Compound  Symmetry  Case  Method  Remark  V/N [Å³ per atom]  observed
TiRu₃Al₅ intermetallic  Imm2, #44  at a pressure of 2.5 GPa  GGA-PBEsol  -  16.3  -
Mo₂RuNiSi₂ (molybdenum ruthenium nickel silicide)  P4̄m2, #115  -  r²SCAN  -  15.2  -
LaPt₂Al₂ intermetallic  P4/nmm, #129  -  GGA-PBEsol  -  19.1  -
ZrIr₂Co intermetallic  P4/mmm, #123  biaxial ε∥ = -2.4%, (100) plane  mBEEF  -  13.8  -
AcBa₂Br₂LaO₄  Amm2, #38  -  HSE06  -  25.1  -
C8H6S2  P21/c  -  r2SCAN+D3(BJ)  -  11.4  volume 11.00 Å³/atom (100 K, diffraction)
Ni3AuCu2Sb2  Amm2  -  r²SCAN  -  14.5  -
cubic Laves phase Cr₂Nb  -  uniaxial [110] strain of +2%  SevenNet-0 (machine-learned potential)  -  14.1  unstrained Cr2Nb (Fd-3m): volume 14.13 Å³/atom (diffraction)
Zr3VCN3  P4/mmm  -  MS-PBEl  not the ground state  11.7  -
CaSn₂ intermetallic  R3̄m, #166  -  GGA-PBEsol  -  30.5  -
chalcopyrite AgTe₂Tl  -  -  HSE06  -  35.2  AgTe2Tl (I-4m2): volume 29.23 Å³/atom (diffraction)
ordered Hf₁.₅Ti₀.₅Ru  Amm2, #38  -  PET-OMat-S (machine-learned potential)  -  17.8  -